Calculated properties

trigonal rubidium gold manganese chloride (Rb2AuMnCl6) (P-3m1, #164) / MACE-MPA-0 (machine-learned potential) (remark: without LO-TO splitting) / highest zone-center phonon frequency: 233 cm⁻¹
orthorhombic strontium zirconium oxide (SrZrO3) (Amm2, #38) / LDA / formation energy: -3.63 eV per atom [lab value: SrZrO3 (Pnma): formation enthalpy = -1767.3 kJ/mol, or -3.6634 eV/atom (298 K)]
rhombohedral yttrium gallium aluminum nitride (Y2Ga2AlN5) (R-3m, #166), lattice fixed to that of Sc2Ga2AlN5 / PBEsol / mean distance to the nearest neighbour: 2.110 Å / mean distance from the Y site to its 6 nearest neighbours: 2.257 Å
wurtzite BP / GFN1-xTB (tight binding) / lowest optical phonon at the zone centre (negative if imaginary): 191.7 cm⁻¹
α-GeSe (Pnma), -4.5% uniaxial strain along [001], other dimensions held / PBE0@PBE / calculated smallest direct gap: 1.804 eV [lab value: unstrained GeSe (Pnma): smallest direct gap = 1.15 eV (single crystal, room-temperature absorption)]
monoclinic ordered WS1.75Te0.25 (Cm, #8), +1.6% strain applied along the [100] axis / HSE06@PBE / calculated band gap: 1.31 eV
WSSe (P-3m1), +1.5% uniaxial strain along [11-20], other dimensions held / GFN1-xTB (tight binding) / energy relative to the unstrained cell: 2.335 meV/atom / uniaxial stress, positive in tension: 2.720 GPa
cubic intermetallic Ir3In (Pm-3m, #221) / AM05 / bulk modulus: 283 GPa
monoclinic tin hafnium oxide (Sn3HfO8) (P2, #3) / MACE-MPA-0 (machine-learned potential) / formation energy: -2.27 eV per atom
trigonal Mg2GeO4 (P-3m1, #164), +0.8% strain applied along the [11-20] axis / rigid-ion Morse (force field) / volume: 11.4 Å³ per atom [lab value: unstrained Mg2GeO4 (Fd-3m): volume = 10.01 Å³/atom (diffraction)]
SmCo2ZnGa (P4/nmm) / PBE / formation energy: -0.26 eV per atom
rhombohedral ordered Hg0.5Zn0.5S0.5Te0.5 (R3m, #160) / MACE-MPA-0 (machine-learned potential) / formation energy: -0.29 eV per atom
PtGeSeTe (R3m) / PBEsol / density of states within about 0.2 eV of the Fermi level: 0.489 states/eV per atom / mean Fermi velocity: 9.267 10⁵ m/s
tetragonal tungsten selenide (WSe3) (P-42_1m, #113), ε_biax = +0.8% in the (001) plane / MACE-MPA-0+D3(BJ) (machine-learned potential) (remark: doubtful: it relaxed to a cell whose proportions differ from the given one's by over 8%) / energy relative to the unstrained cell: 0.390 meV/atom / mean in-plane stress, positive in tension: 0.255 GPa
monoclinic ordered Ga0.5Al0.5Sb0.75As0.25 (Pm, #6) / LDA (remark: doubtful: it includes the strain energy of another functional's geometry) / formation energy: -0.17 eV per atom
monoclinic ordered MoS0.25Se0.75Te (Pm, #6), -0.8% strain applied along the [010] axis / rev-vdW-DF2 / calculated band gap: 0.30 eV